Calculated properties

[DFT-HSE06] tetragonal V4MoC4 (space group I4/m): electronic density of states near the Fermi level (within about 0.2 eV) = 0.348 states/eV per atom
[DFT-r2SCAN] 10H-SiC (space group P3m1), +1% uniaxial strain along [0001] (remark: without LO-TO splitting): ω_max(Γ) = 948 cm^-1 [experiment: unstrained SiC (3-layer polytype, F-43m): highest zone-centre phonon 795 cm⁻¹ (Raman)]
[PET-OMat-S (machine-learned potential)] orthorhombic Ta4CuPtAl4 (space group Amm2) (remark: without LO-TO splitting): ω_max(Γ) = 340 cm^-1
[SevenNet-l3i5 (machine-learned potential)] hexagonal SrZn4Pd (space group P-6m2): Voigt–Reuss–Hill shear modulus = 18.80 GPa, modulus of elasticity (Hill average) = 51.41 GPa, largest normal-mode wavenumber at the simulation cell's Brillouin-zone center = 204.3 cm^-1, SrZn5–SrPd5 mixing energy (P6/mmm endmembers as reference) = -160.6 meV per atom, Hill-averaged Poisson ratio = 0.368, polycrystalline longitudinal elastic wave velocity vl = 3.691 km s⁻¹
[DFT-PBEsol] Be2Zn2STe3 (space group Pm): volume per atom = 22.7 Å3/atom
[r2SCAN+D3(BJ)] trigonal Sn3Pt2S8Se2 (space group P3m1), -0.5% uniaxial strain along [11-20]: volume per atom = 21.8 Å3/atom
[B3PW91] trigonal BaSrCa2O2Te2 (space group P3m1), +1.2% biaxial strain in the (0001) plane: calculated VBM–CBM gap = 3.30 eV
[DFT-PBEsol] rhombohedral Cd3MgS3Te (space group R3m) (remark: doubtful): εs = 9.7
[DFT-r2SCAN] RbCdIrBr4Cl2 (space group C2), +3.6% biaxial strain in the (100) plane (remark: without LO-TO splitting): ω_max(Γ) = 310 cm^-1
[r2SCAN+D4] Ba2CdF6 (space group P-3m1), on the lattice of Ba2MgF6: εs = 11.5
[DFT-HSE06] tetragonal Rb2N3I (space group P4/mbm): formation enthalpy = -0.62 eV/atom
[MACE-MPA-0 (machine-learned potential)] MnIr8 (space group I4/mmm): volume per atom = 14.2 Å3/atom
[MACE-MPA-0 (machine-learned potential)] tetragonal SrLuSb (space group I4/mmm): Voigt–Reuss–Hill shear modulus = 21.51 GPa, modulus of elasticity (Hill average) = 54.24 GPa, C11 = 52.31 GPa, C12 = 23.36 GPa, C13 = 27.80 GPa, C33 = 89.68 GPa
[HISS] Co2PtNi (space group I4/mmm), -3% biaxial strain in the (100) plane (remark: doubtful: the run may have ended in a false, metastable or unconverged electronic or spin state): electronic density of states near the Fermi level (within about 0.2 eV) = 0.301 states/eV per atom, spin polarisation in the vicinity of the Fermi level = -37.95 %, maximum site-projected spin moment = 2.191 μB, elastic strain energy = 41.16 meV per atom, mean in-plane stress σ∥ (positive = tensile) = -1.836 GPa
[DFT-HSE06] hexagonal Rh3Cd (space group P6_3/mmc): formation enthalpy = 0.00 eV/atom
[DFT-PBEsol] orthorhombic Be4SO3 (space group Amm2), +2% biaxial strain in the (001) plane, other dimensions held (remark: without LO-TO splitting): ω_max(Γ) = 870 cm^-1
[DFT-PBEsol] tetragonal V2SiO5 (space group I4_1/amd), -4.5% uniaxial strain along [001], other dimensions held: calculated VBM–CBM gap = 0.00 eV
[r2SCAN+rVV10] rhombohedral Ga5NAs4 (space group R3m): volume per atom = 20.2 Å3/atom
[DFT-PBEsol] orthorhombic ordered Hf0.5Ti0.5O2 (space group Pmn2_1) (remark: without LO-TO splitting): ω_max(Γ) = 726 cm^-1
[HISS+SOC] Ti3C2 (space group R-3m): calculated VBM–CBM gap = 0.00 eV
[DFT-r2SCAN] tetragonal ordered In0.5Al0.5Au (space group P4/mmm): formation enthalpy = -0.19 eV/atom
[PET-OMAD-S (machine-learned potential)] tetragonal TaNb2Al (space group P4/mmm): C44 = 64.16 GPa, Hill-averaged Poisson ratio = 0.344, polycrystalline longitudinal elastic wave velocity vl = 4.780 km s⁻¹, S-wave velocity of the polycrystalline material = 2.330 km s⁻¹, Debye temperature from elastic constants = 302.1 K
[PET-OMAD-S+D3(BJ) (machine-learned potential)] triclinic InPS3Se (space group P1), +3% uniaxial strain along [001], other dimensions held: elastic strain energy = 3.256 meV per atom, uniaxial stress (+ tensile, − compressive) = 1.439 GPa
[DFT-PBEsol] hexagonal Y2Ni2GeSi (space group P-6m2), on the lattice of La2Ni2GeSi: softest optical mode frequency at q = 0 (negative if unstable) = 68.46 cm^-1
[HISS+SOC] tetragonal CsRbOsO4 (space group I-4): softest optical mode frequency at q = 0 (negative if unstable) = 55.58 cm^-1
[DFT-r2SCAN] Au2ZnSiS4 (space group Pmn21), -3.6% biaxial strain in the (001) plane, other dimensions held: calculated lowest direct bandgap = 1.797 eV
[DFT-HSE06] tetragonal Ca2PdIn (space group P4/mmm): electronic density of states near the Fermi level (within about 0.2 eV) = 0.378 states/eV per atom, average vF = 7.788 10⁵ m/s
[DFT-PBEsol] orthorhombic CaTiO3 (space group Imma): calculated VBM–CBM gap = 2.25 eV [experiment: CaTiO3 (Pnma): band gap 3.5 eV (powder)]
[DFT-PBEsol] trigonal In2AlP2As (space group P3m1) (remark: without LO-TO splitting): ω_max(Γ) = 422 cm^-1
[MACE-MPA-0 (machine-learned potential)] orthorhombic Y2Ir2Cu (space group Immm): bulk modulus B = 112 GPa
[DFT-r2SCAN] cubic VNb3 (space group Fm-3m): volume per atom = 16.9 Å3/atom
[AM05] monoclinic Sr2Ca4Te5Se (space group C2/m): directional harmonic mean hole mass ⟨1/mh*⟩⁻¹ = 0.341 m₀